As measured, Si3N4 (P63/m) has a formation enthalpy of -828 kJ/mol (powder, 298.15 K, fluorine combustion calorimetry). With PET-OMat-S (machine-learned potential), we obtain for beta-Si3N4 [P63/m] (started as P63/m) an E_form of -1.16 eV atom⁻¹.

Experiment gives unstrained NaPF6 (Fm-3m) a volume of 13.79 Å³/atom (diffraction). Calculations on NaPF6 [Fm-3m, no. 225] (+4.5% biaxial strain in the (001) plane) with CHGNet 0.3.0 (machine-learned potential) yield an average volume per atom of 16.5 Å3/atom.

Calculations on hexagonal close-packed Lu with PBEsol yield a N(E) within ~0.2 eV of EF of 1.586 states/eV per atom, a mean Fermi velocity ⟨vF⟩ of 3.337 10⁵ m/s, a polarization-averaged intraband plasma energy of 4.417 eV, an ωp (basal plane) of 3.733 eV, a Drude ħω_p (c-axis component) of 5.537 eV and a mean ρ0 × λ over crystal directions of 9.336 10⁻¹⁶ Ω m².

In experiments on CoSi (P213), the Debye temperature is 625 K (single crystal, from elastic constants, from measured low-temperature elastic constants). With PBEsol, we obtain for B20 CoSi [P2_13, no. 198] a longitudinal wave speed cL in a polycrystal of 7.759 km s⁻¹, a polycrystalline shear wave velocity of 4.325 km s⁻¹ and a θD from elastic constants of 653.6 K.

When SnO2 (P42/mnm) is measured, the band gap is 3.5 eV (n-type electrode). With PBE, we obtain for rutile SnO2 (+3% biaxial strain in the (001) plane, other dimensions held) a calculated min. direct gap of 0.526 eV.

Calculations on barium magnesium antimonide (BaMg2Sb2) [P-3m1, no. 164] with PBEsol (remark: without LO-TO splitting) yield a top zone-centre optical mode of 237 cm^-1.

With LAK, we obtain for the Ti-V-Ru compound TiVRu2 [Fm-3m, no. 225] an energy of mixing ΔE_mix (reference states: VRu and TiRu, both in space group Pm-3m) of 18.30 meV atom⁻¹.

With r2SCAN, we obtain for ruthenium aluminum silicide (Ru2AlSi) [P4/mmm, no. 123] (2 + 2 superlattice) an E_form of -0.74 eV atom⁻¹.